rhombohedral ordered SnS₀.₄Se₀.₄Te₀.₂ (R3m), under biaxial strain of +0.8% in the (10-10) plane | WC | calculated band gap 0.2 eV
orthorhombic Ta₃Nb₂Fe (Cmmm), ferromagnetic (110) planes stacked antiferromagnetically | r2SCAN meta-GGA | calculated band gap 0.0 eV
S (Pnnm) | rev-vdW-DF2 | calculated band gap 1.9 eV [lab value: S (orthorhombic, Fddd): band gap 2.6 eV]
tetragonal Ca₄Zn₂N₂BiSb (P4/mmm), P4/mmm-ordered, unlike-pair fraction 100% | HSE06 hybrid DFT | calculated band gap 0.0 eV
cubic Y₄Si₃ (I-43d), pressurized to 1.5 GPa | TPSS | calculated band gap 0.0 eV
rhombohedral silver indium selenide (AgInSe₂) (R-3m) | HISS (remark: doubtful) | calculated band gap 0.6 eV [lab value: AgInSe2 (I-42d): band gap 1.18 eV]
cubic neon (Ne) (Fm-3m) | PBE0-1/3 | calculated band gap 16.7 eV [lab value: Ne (Fm-3m): band gap 21.58 eV (at an unstated temperature, by optical transmission, on a film)]
trigonal V₂RhS₄Se₂ (P3m1) | DFT-LDA | calculated band gap 0.0 eV
trigonal BaPb₂Te₃ (P-3m1), under biaxial strain of -0.5% in the (0001) plane | DFT-LDA | calculated band gap 1.2 eV
V6PdGa (Pm-3), on the lattice of Cr6PdGa | LAK | calculated band gap 0.0 eV
orthorhombic ordered Rb₀.₅K₀.₅CO (Cmcm), under uniaxial strain of +3% in the [010] direction | DD-r2SCANH | calculated band gap 5.1 eV
orthorhombic NaAgO₂ (Cmcm) | evGW0@r2SCAN | calculated band gap 2.6 eV
orthorhombic NbNiSi₃ (Cmmm), under uniaxial strain of -0.8% in the [001] direction | r2SCAN meta-GGA | calculated band gap 0.0 eV
Ir3Ge (Pm-3m), on the lattice of Ni3Ge | HSE06 hybrid DFT | calculated band gap 0.0 eV
orthorhombic ordered Li₀.₅Na₀.₅AlSe₂ (Pmm2) | HSE06 hybrid DFT | calculated band gap 2.8 eV
6R-tantalum diselenide, under uniaxial strain of +1% in the [11-20] direction | TPSS | calculated band gap 0.0 eV [lab value: unstrained TaSe2 (P63/mmc): band gap 0 eV (a metal, no gap)]
Sr2Si3O8 (C2/m) | r2SCANh | calculated band gap 5.3 eV
hexagonal Pt₂In (P6₃/mmc), pressurized to 15 GPa | HSE06 hybrid DFT | calculated band gap 0.0 eV
monoclinic Na₂HgSiSSe₃ (Cm), lattice parameters set to Ag₂HgSiSSe₃ values | r2SCANh | calculated band gap 1.9 eV
tetragonal Ba₃LaTa₄Ir₄ (I4mm), lattice parameters set to Ba₃SrTa₄Ir₄ values | DFT (PBEsol) | calculated band gap 0.0 eV
orthorhombic ordered CuIn₀.₂₅Ga₀.₂₅Al₀.₅S₂ (Amm2), under uniaxial strain of -2% in the [100] direction | HSE06 hybrid DFT | calculated band gap 2.0 eV
tetragonal potassium oxopentachloromolybdate(V) (K₂MoOCl₅) (I4mm) | r2SCAN meta-GGA | calculated band gap 1.4 eV
triclinic C₅H₁₆N₂O₁₀P₂ (P-1), pressurized to 1 GPa | r2SCAN+D3(BJ) (remark: doubtful: the cell isn't fully relaxed) | calculated band gap 4.8 eV
orthorhombic bromine pentafluoride (BrF₅) (Cmc2₁) | GLLB-SC | calculated band gap 6.2 eV